Computed values

TiCuAl (I4mm) by PET-OMat-S (machine-learned potential) (remark: without LO-TO splitting) -> highest zone-center phonon 296 cm⁻¹
α-tantalum hemicarbide (P-3m1, no. 164), at p = 9 GPa by r2SCAN -> density of states within about 0.2 eV of the Fermi level 0.213 states/eV per atom, mean Fermi velocity 5.034 10⁵ m/s, Drude plasma energy (mean over directions) 3.920 eV, Drude plasma energy (in the basal plane) 3.782 eV, resistivity times mean free path, ρλ (mean over directions) 21.72 10⁻¹⁶ Ω m², resistivity times mean free path, ρλ (in the basal plane) 23.23 10⁻¹⁶ Ω m²
rock-salt magnesium sulfide (Fm-3m, no. 225), +1.5% uniaxial strain parallel to [110] by PBE -> volume 18.0 Å³ per atom; vs lab value: unstrained MgS (Fm-3m): volume 17.61 Å³/atom (diffraction)
iridium, +1.2% uniaxial strain parallel to [001] by MEAM (force field) -> volume 14.2 Å³ per atom; vs lab value: unstrained Ir (Fm-3m): volume 14.15 Å³/atom (diffraction)
CsCl-type TaW by r2SCAN -> volume 16.8 Å³ per atom
B3 In1 N4 (P-43m, no. 215) by PBEsol (remark: without LO-TO splitting) -> highest zone-center phonon 996 cm⁻¹
CsCl-type cobalt aluminide by BLYP (remark: without LO-TO splitting) -> highest zone-center phonon 292 cm⁻¹
galena (PbS) (Fm-3m) by PBEsol (remark: without LO-TO splitting) -> highest zone-center phonon 69 cm⁻¹; vs lab value: highest zone-centre phonon 65 cm⁻¹ (at 300 K)
ordered Cd0.5Hg0.5S (R3m, no. 160) by RPBE -> calculated band gap 0.36 eV
hafnium molybdenum nitride (HfMoN2) (P-6m2, no. 187) by r2SCAN -> formation energy -0.95 eV per atom
lithium zirconium nitride (P-3m1, no. 164), +1.6% equibiaxial strain in (0001) by PBEsol on HSE06 bands+SOC (remark: doubtful) -> electron mobility at 300 K (normal to the strained plane) 3.666 cm²/(V s)
calcium gallium tin hydride (CaGaSnH) (P3m1, no. 156) by HSE06@PBE -> calculated band gap 0.71 eV